{"compound": "Pt6TiCd", "space_group": "P4/mmm", "method": "PET-OMat-S (machine-learned potential)", "bulk modulus [GPa]": 201}
{"compound": "Sn3GaMg4Ba2", "space_group": "P-4m2", "method": "MS2", "formation energy [eV per atom]": -0.48}
{"compound": "α-N", "space_group": "Pa-3", "system": "under 2 GPa pressure", "method": "HSE06+D3", "calculated smallest direct gap [eV]": 9.195, "experiment": "N2 (Pa-3): optical gap 8.5 eV (film, 6 K, VUV absorption)"}
{"compound": "Ni3PtCu3", "space_group": "R3m", "method": "EAM (force field)", "elastic constant C44 [GPa]": 52.99, "Poisson's ratio (Hill average)": 0.320, "longitudinal speed of sound in a polycrystal [km/s]": 4.463, "transverse speed of sound in a polycrystal [km/s]": 2.297, "elastic Debye temperature [K]": 336.6}
{"compound": "CrTi6Sb2", "space_group": "Amm2", "system": "under 12 GPa pressure", "method": "PBEsol+DMFT", "largest lasting moment of a d shell in the paramagnet [μB]": 0.195, "largest instantaneous moment of a d shell [μB]": 1.926, "mass enhancement of the quasiparticles": 1.206}
{"compound": "Al4CuNi", "space_group": "P3m1", "method": "SCAN", "remark": "doubtful: it includes the strain energy of another functional's geometry", "formation energy [eV per atom]": -0.22}
{"compound": "Ag2B2SSe3", "space_group": "C2", "system": "C2 atomic arrangement with 33% mixed pairs", "method": "PBEsol", "mean electron effective mass [electron masses]": 0.33}
{"compound": "Au3PdRbC6N6", "space_group": "P312", "system": "in the unit cell of KPdAu3C6N6", "method": "PBEsol", "remark": "doubtful: the average over energy may be far from the value at the Fermi level itself, and can even change the other way", "density of states within about 0.4 eV of the Fermi level [states/eV per atom]": 0.329}
{"compound": "InZnN", "space_group": "P4/nmm", "method": "LDA", "remark": "doubtful: it includes the strain energy of another functional's geometry", "formation energy [eV per atom]": 0.17}
{"compound": "C2Cl4N3P", "space_group": "Cmcm", "system": "under 1 GPa pressure", "method": "rVV10", "hole mass (harmonic mean over directions) [m_e]": 1.555}
{"compound": "PtSn2VSe8", "space_group": "P3m1", "system": "under uniaxial strain of +1.6% in the [0001] direction, other dimensions fixed", "method": "PBEsol", "net magnetic moment [μB per atom]": 0.10}
{"compound": "MnTe2", "space_group": "R-3m", "method": "rev-vdW-DF2", "volume [Å³ per atom]": 25.3, "experiment": "MnTe2 (Pa-3): volume 27.89 Å³/atom (diffraction)"}
{"compound": "AlAgPdHf", "space_group": "P-42m", "method": "PBEsol", "density of states within about 0.4 eV of the Fermi level [states/eV per atom]": 0.401}
{"compound": "Ca2BaNP", "space_group": "P4/mmm", "system": "under 3 GPa pressure", "method": "TPSS", "volume [Å³ per atom]": 23.6}
{"compound": "SnCuPtSc", "space_group": "F-43m", "method": "HSE06", "calculated band gap [eV]": 0.00}
{"compound": "AlMn2", "space_group": "I4/mmm", "system": "under biaxial strain of -0.5% in the (110) plane", "method": "PBEsol", "volume [Å³ per atom]": 11.1}